Simulation summary

Al2AsP in P3m1, under biaxial strain of -2.4% in the (11-20) plane / r2SCAN / computed smallest direct gap: 2.231 eV
antifluorite K2Se in Fm-3m / HSE06 / computed smallest direct gap: 3.267 eV
β-Li3Sb, uniaxially strained by -0.5% along [111] / PBEsol / computed smallest direct gap: 2.401 eV [measured: Li3Sb (Fm-3m): smallest direct gap 3.1 eV (film, optical)]
zinc-blende BP in F-43m, +1.5% uniaxial strain along [111], other dimensions held / GW (G0W0 from PBE) / computed smallest direct gap: 4.087 eV [measured: BP (F-43m): smallest direct gap 4.25 eV (film, photo- and electroreflectance)]
NaCl-type CaSe, uniaxial [001] strain of +3%, laterally clamped / GW (G0W0 from PBE) / computed smallest direct gap: 4.613 eV [measured: unstrained CaSe (Fm-3m): smallest direct gap 4.9 eV (at an unstated temperature)]
CLi in Immm / PBE0 / computed smallest direct gap: 5.313 eV
B1 BaS / WC / computed smallest direct gap: 2.302 eV [measured: smallest direct gap 3.94 eV (NaCl type, single crystal, 2 K, direct gap at X point)]
cubic CdF2 / LDA / computed smallest direct gap: 3.250 eV [measured: smallest direct gap 8.4 eV]
B1 BaSe, uniaxial [110] strain of -1.5%, laterally clamped / TASK / computed smallest direct gap: 3.462 eV [measured: unstrained BaSe (NaCl type, Fm-3m): smallest direct gap 3.66 eV (single crystal, 2 K, direct gap at X point)]
FLi / PBEsol+D3(BJ) / computed smallest direct gap: 9.087 eV [measured: band gap 13.6 eV (NaCl structure)]
hexagonal La2O2S in P-3m1 / HSE06@PBE / computed smallest direct gap: 4.849 eV
YScInN3 in P3m1 / GW (G0W0 from PBE) / computed smallest direct gap: 2.873 eV